First-principles data

With PBEsol, we obtain for Al<sub>5</sub>P<sub>2</sub>As<sub>3</sub> (I-4m2) (biaxially strained by +2% in the (110) plane) a lowest optical phonon at the zone centre (negative if imaginary) of 74.38 cm⁻¹, a mean electronic relative permittivity of 9.124 and a long-wavelength refractive index (mean over directions) of 3.021.
With HSE06, we obtain for ZrNbSi (Ima2) a calculated band gap of 0.0 eV.
Calculations on Pd<sub>2</sub>Au<sub>2</sub>Zn (I4/mmm) with LDA yield a volume of 15 Å³/atom.
Calculations on LaRu<sub>2</sub>SiAs (I4mm) (biaxially strained by -0.5% in the (001) plane) with HSE06 yield a volume of 18 Å³/atom.
Calculations on quartz (SiO<sub>2</sub>) (P3<sub>2</sub>21) (sheared by +6.75% between the [1-100] and [0001] axes) with EV93 yield a calculated smallest direct gap of 6.573 eV. Experiment gives unstrained SiO2 (P42/mnm) an optical gap of 8.75 eV (single crystal, 290 K, optical absorption threshold).
With PET-OMat-S (machine-learned potential), we obtain for Ir<sub>4</sub>Ni (R-3m) (biaxially strained by -1% in the (0001) plane) an energy relative to the unstrained cell of 6.005 meV/atom and a mean in-plane stress, positive in tension of -7.099 GPa.
Calculations on TiAl<sub>7</sub> (P2/m) with PBEsol yield a shear modulus (Hill average) of 45.30 GPa, a Young's modulus (Hill average) of 117.1 GPa, a Poisson's ratio (Hill average) of 0.293, a longitudinal speed of sound in a polycrystal of 7.112 km/s, a transverse speed of sound in a polycrystal of 3.850 km/s and an elastic Debye temperature of 506.8 K.
Calculations on NiAs-type AlAs with HSE06 yield a density of states within about 0.2 eV of the Fermi level of 0.130 states/eV per atom.